Computed values

At the DFT-PBEsol level, YVB4 (Pmmm) shows a crystal density of 5.245 g/cc, a mean nearest-neighbour (NN) spacing of 1.974 Å, a unit-cell edge length a of 3.106 Å, a lattice parameter b of 3.405 Å, a cell length c of 5.482 Å and a V-site bond length averaged over the 12 nearest neighbours of 2.433 Å.
According to DFT-PBEsol, AgCdMg2 (Fm-3m) (at a pressure of 4 GPa) has a computed E_gap of 0.00 eV.
According to DFT-PBEsol, B4CrFe (P-6m2) (remark: without LO-TO splitting) has a maximum zone-center phonon frequency (no LO-TO splitting) of 772 cm^-1.
At the DFT-PBEsol level, GaN6Sc5 (P4/mmm) (+1% equibiaxial strain in (001)) shows a unit-cell edge length a of 3.178 Å, a cell length c of 13.20 Å, a crystal density of 4.716 g/cc, a mean nearest-neighbour (NN) spacing of 2.179 Å, a d_min(N–first shell) of 2.126 Å and a largest N–ligand distance in the first coordination shell of 2.247 Å.
According to DFT (LDA), Sn2CSi5 (Cmm2) (at 1 GPa) has a volume per atom of 19.8 Å^3/atom.
At the rVV10 level, HfPtS4 (P2/m) shows a computed smallest valence-to-conduction band gap at the same k-point of 0.903 eV.
As measured, CaZrO3 (Pm-3m) at ambient pressure has a volume of 12.99 Å³/atom (diffraction). At the DFT-PBEsol level, cubic CaZrO3 (Pm-3m) (at 3 GPa) shows a volume per atom of 13.5 Å^3/atom.
According to DFT-PBE, AlGaN4Sb2 (Pm) has a crystal density of 5.471 g/cc, a mean nearest-neighbour (NN) spacing of 1.972 Å, a unit-cell edge length a of 5.633 Å, a lattice parameter b of 3.257 Å, a cell length c of 13.17 Å and a conventional-cell β of 95.56 °.
In the lab, CoAl (cubic, Pm-3m) shows a density of 6.04 g/cm³ (theoretical density). At the DFT-PBE level, CoAl (cobalt monoaluminide) (P63/mmc) shows a crystal density of 5.785 g/cc, a mean nearest-neighbour (NN) spacing of 2.488 Å, a unit-cell edge length a of 2.715 Å, a cell length c of 7.726 Å and an Al-site bond length averaged over the 12 nearest neighbours of 2.601 Å.
At the DFT-PBE level, Al5As5In2Sb2 (R3m) (+1% equibiaxial strain in (0001)) shows a unit-cell edge length a of 4.289 Å, a cell length c of 72.36 Å, a crystal density of 4.246 g/cc, a mean nearest-neighbour (NN) spacing of 2.531 Å, a d_min(Sb–first shell) of 2.655 Å and a largest Sb–ligand distance in the first coordination shell of 2.851 Å.
At the DFT-PBEsol level, CoGe2Ni3Si2 (Pm) (+1.5% equibiaxial strain in (001)) shows a largest Ni–ligand distance in the first coordination shell of 2.909 Å and a relative change in the (001) interplanar spacing of -1.477 %.
At the DFT-r2SCAN level, GeHfSiZr (Pmmm) shows a formation energy of -0.53 eV atom⁻¹.